compound  space group  experiment  method  remark  result
VB4  Immm, orthorhombic  -  PET-OMat-S (machine-learned potential)  -  Voigt–Reuss–Hill shear modulus 238.2 GPa; E_VRH 542.3 GPa; Hill-averaged Poisson ratio 0.138; aggregate compressional wave velocity VP 11.96 km s⁻¹; vt (polycrystal) 7.753 km s⁻¹; elastic Debye temperature θD 1272 K
Gd2CoIr5Pt4  Immm  -  MACE-MPA-0 (machine-learned potential)  -  Voigt–Reuss–Hill shear modulus 76.79 GPa; E_VRH 204.4 GPa; highest Γ-point phonon frequency of the simulation cell 216.6 cm^-1; excess enthalpy over a mechanical mixture of P6/mmm GdIr3Pt2 and P6/mmm GdCo3Pt2 -5.450 meV atom⁻¹; Hill-averaged Poisson ratio 0.331; aggregate compressional wave velocity VP 4.270 km s⁻¹
zinc-blende BeO  -  BeO (P63mc): shear modulus 168 GPa (isotropic average of measured elastic constants), longitudinal speed of sound 11.5 km/s (density 2.84 g/cm3, not fully dense); BeO (hexagonal, P63mc): Young's modulus 380 GPa, Poisson's ratio 0.26 (ceramic, 99.5% pure)  r2SCAN  -  Voigt–Reuss–Hill shear modulus 163.2 GPa; E_VRH 392.8 GPa; energy relative to the P42/mnm phase -7.45 meV atom⁻¹; Hill-averaged Poisson ratio 0.204; aggregate compressional wave velocity VP 12.04 km s⁻¹
WTa2Pt  P4/mmm, tetragonal  -  PET-OMAD-S (machine-learned potential)  -  Voigt–Reuss–Hill shear modulus 75.32 GPa; E_VRH 205.2 GPa; single-crystal elastic constant C11 351.5 GPa; single-crystal elastic constant C12 161.7 GPa; single-crystal elastic constant C13 225.9 GPa; single-crystal elastic constant C33 310.5 GPa
InGa5NPSb4  Pmm2, orthorhombic  -  PET-OMat-S (machine-learned potential)  -  Voigt–Reuss–Hill shear modulus 31.83 GPa; E_VRH 79.80 GPa; highest Γ-point phonon frequency of the simulation cell 531.4 cm^-1; Hill-averaged Poisson ratio 0.254; aggregate compressional wave velocity VP 4.222 km s⁻¹; vt (polycrystal) 2.426 km s⁻¹
B6NP5  P3m1, trigonal  -  PET-MAD-S 1.6 (machine-learned potential)  -  Voigt–Reuss–Hill shear modulus 141.1 GPa; E_VRH 336.9 GPa; single-crystal elastic constant C11 354.5 GPa; single-crystal elastic constant C12 129.0 GPa; single-crystal elastic constant C13 52.95 GPa; single-crystal elastic constant C33 476.3 GPa
Sr3CaAu4P4  C2/m, monoclinic  -  PBEsol  -  Voigt–Reuss–Hill shear modulus 39.07 GPa; E_VRH 99.40 GPa; highest Γ-point phonon frequency of the simulation cell 314.6 cm^-1; excess enthalpy over a mechanical mixture of P63/mmc SrAuP and P63/mmc CaAuP 4.469 meV atom⁻¹; Hill-averaged Poisson ratio 0.272; aggregate compressional wave velocity VP 4.032 km s⁻¹
Sn3Ge3Se3STe2  Cm  -  PET-OMAD-S (machine-learned potential)  -  Voigt–Reuss–Hill shear modulus 21.09 GPa; E_VRH 53.82 GPa; highest Γ-point phonon frequency of the simulation cell 212.1 cm^-1; excess enthalpy over a mechanical mixture of Cm Sn3Ge3Se4Te2 and Cm Sn3Ge3S4Te2 -1.748 meV atom⁻¹; Hill-averaged Poisson ratio 0.276; aggregate compressional wave velocity VP 3.374 km s⁻¹
V2TaNbC4  Pmm2  -  MACE-MPA-0 (machine-learned potential)  -  Voigt–Reuss–Hill shear modulus 182.9 GPa; E_VRH 460.2 GPa; Hill-averaged Poisson ratio 0.258; aggregate compressional wave velocity VP 8.076 km s⁻¹; vt (polycrystal) 4.611 km s⁻¹; elastic Debye temperature θD 702.8 K
Cu3BS4  I-42m, tetragonal  -  MACE-MPA-0 (machine-learned potential)  -  Voigt–Reuss–Hill shear modulus 32.27 GPa; E_VRH 86.66 GPa; single-crystal elastic constant C11 117.0 GPa; single-crystal elastic constant C12 80.85 GPa; single-crystal elastic constant C13 76.61 GPa; single-crystal elastic constant C33 124.9 GPa
TiRuPdGa  I-4m2, tetragonal  -  PET-OMat-S (machine-learned potential)  -  Voigt–Reuss–Hill shear modulus 69.79 GPa; E_VRH 185.7 GPa; single-crystal elastic constant C11 247.2 GPa; single-crystal elastic constant C12 139.8 GPa; single-crystal elastic constant C13 159.7 GPa; single-crystal elastic constant C33 228.4 GPa
TaMoCN  R3m, rhombohedral  -  PET-OMAD-S (machine-learned potential)  -  Voigt–Reuss–Hill shear modulus 116.1 GPa; E_VRH 307.1 GPa; single-crystal elastic constant C11 467.8 GPa; single-crystal elastic constant C12 229.4 GPa; single-crystal elastic constant C13 196.4 GPa; single-crystal elastic constant C33 422.6 GPa
In2Ni2Te  P-6m2, hexagonal  -  PET-OMat-S (machine-learned potential)  -  Voigt–Reuss–Hill shear modulus 18.26 GPa; E_VRH 50.75 GPa; single-crystal elastic constant C11 124.1 GPa; single-crystal elastic constant C12 63.50 GPa; single-crystal elastic constant C13 54.12 GPa; single-crystal elastic constant C33 104.8 GPa
BaPtZn2Si  I4mm  -  PET-OMat-S (machine-learned potential)  -  Voigt–Reuss–Hill shear modulus 23.79 GPa; E_VRH 63.89 GPa; single-crystal elastic constant C11 99.51 GPa; single-crystal elastic constant C12 37.98 GPa; single-crystal elastic constant C13 60.28 GPa; single-crystal elastic constant C33 98.81 GPa
Fr2K2OCl2  I4/mmm  -  PET-MAD-S 1.6 (machine-learned potential)  -  Voigt–Reuss–Hill shear modulus 11.64 GPa; E_VRH 27.97 GPa; single-crystal elastic constant C11 34.24 GPa; single-crystal elastic constant C12 8.20 GPa; single-crystal elastic constant C13 5.75 GPa; single-crystal elastic constant C33 32.68 GPa
BAl4Sb5  Cm, monoclinic  -  PET-OMat-S+D3(BJ) (machine-learned potential)  -  Voigt–Reuss–Hill shear modulus 31.49 GPa; E_VRH 80.40 GPa; Hill-averaged Poisson ratio 0.277; empirically estimated Vickers hardness 4.754 GPa; aggregate compressional wave velocity VP 4.743 km s⁻¹; vt (polycrystal) 2.635 km s⁻¹
La2PdPtIn2Ga4  C222, orthorhombic  -  MACE-MPA-0 (machine-learned potential)  -  Voigt–Reuss–Hill shear modulus 36.86 GPa; E_VRH 95.95 GPa; highest Γ-point phonon frequency of the simulation cell 221.4 cm^-1; excess enthalpy over a mechanical mixture of I-4m2 LaPdInGa2 and I-4m2 LaPtInGa2 -0.701 meV atom⁻¹; Hill-averaged Poisson ratio 0.301; aggregate compressional wave velocity VP 3.904 km s⁻¹
atokite (Pd3Sn)  -  -  r2SCAN  -  Voigt–Reuss–Hill shear modulus 61.69 GPa; E_VRH 164.9 GPa; single-crystal elastic constant C11 230.9 GPa; single-crystal elastic constant C12 136.5 GPa; single-crystal elastic constant C44 73.79 GPa; Hill-averaged Poisson ratio 0.336
Y2Ni2Te  P-6m2  -  PET-OMat-S (machine-learned potential)  -  Voigt–Reuss–Hill shear modulus 24.84 GPa; E_VRH 67.21 GPa; single-crystal elastic constant C11 103.5 GPa; single-crystal elastic constant C12 71.97 GPa; single-crystal elastic constant C13 53.62 GPa; single-crystal elastic constant C33 120.1 GPa
AgCu2Sn  P4mm, tetragonal  -  PET-OMat-S (machine-learned potential)  -  Voigt–Reuss–Hill shear modulus 16.47 GPa; E_VRH 46.32 GPa; single-crystal elastic constant C11 106.5 GPa; single-crystal elastic constant C12 78.40 GPa; single-crystal elastic constant C13 71.02 GPa; single-crystal elastic constant C33 94.35 GPa
HfPb2GeO8  Cmm2, orthorhombic  -  PET-OMat-S (machine-learned potential)  -  Voigt–Reuss–Hill shear modulus 70.65 GPa; E_VRH 184.1 GPa; Hill-averaged Poisson ratio 0.303; aggregate compressional wave velocity VP 5.410 km s⁻¹; vt (polycrystal) 2.877 km s⁻¹; elastic Debye temperature θD 408.4 K
InAl4Sb2P3  Cm, monoclinic  -  SevenNet-l3i5 (machine-learned potential)  -  Voigt–Reuss–Hill shear modulus 30.09 GPa; E_VRH 77.51 GPa; highest Γ-point phonon frequency of the simulation cell 387.5 cm^-1; excess enthalpy over a mechanical mixture of Cm InAl4Sb5 and Cm InAl4P5 42.71 meV atom⁻¹; Hill-averaged Poisson ratio 0.288; empirically estimated Vickers hardness 4.543 GPa
Sc2GeO5  Cmc21  -  rigid-ion Morse (force field)  doubtful: the cell is unstable against strain in DFT  Voigt–Reuss–Hill shear modulus 75.87 GPa; E_VRH 196.8 GPa; Hill-averaged Poisson ratio 0.297; aggregate compressional wave velocity VP 7.947 km s⁻¹; vt (polycrystal) 4.269 km s⁻¹; elastic Debye temperature θD 618.3 K
V4GaGe  P4/mmm, tetragonal  -  MACE-MPA-0 (machine-learned potential)  -  Voigt–Reuss–Hill shear modulus 73.80 GPa; E_VRH 194.2 GPa; single-crystal elastic constant C11 226.7 GPa; single-crystal elastic constant C12 160.4 GPa; single-crystal elastic constant C13 131.2 GPa; single-crystal elastic constant C33 287.1 GPa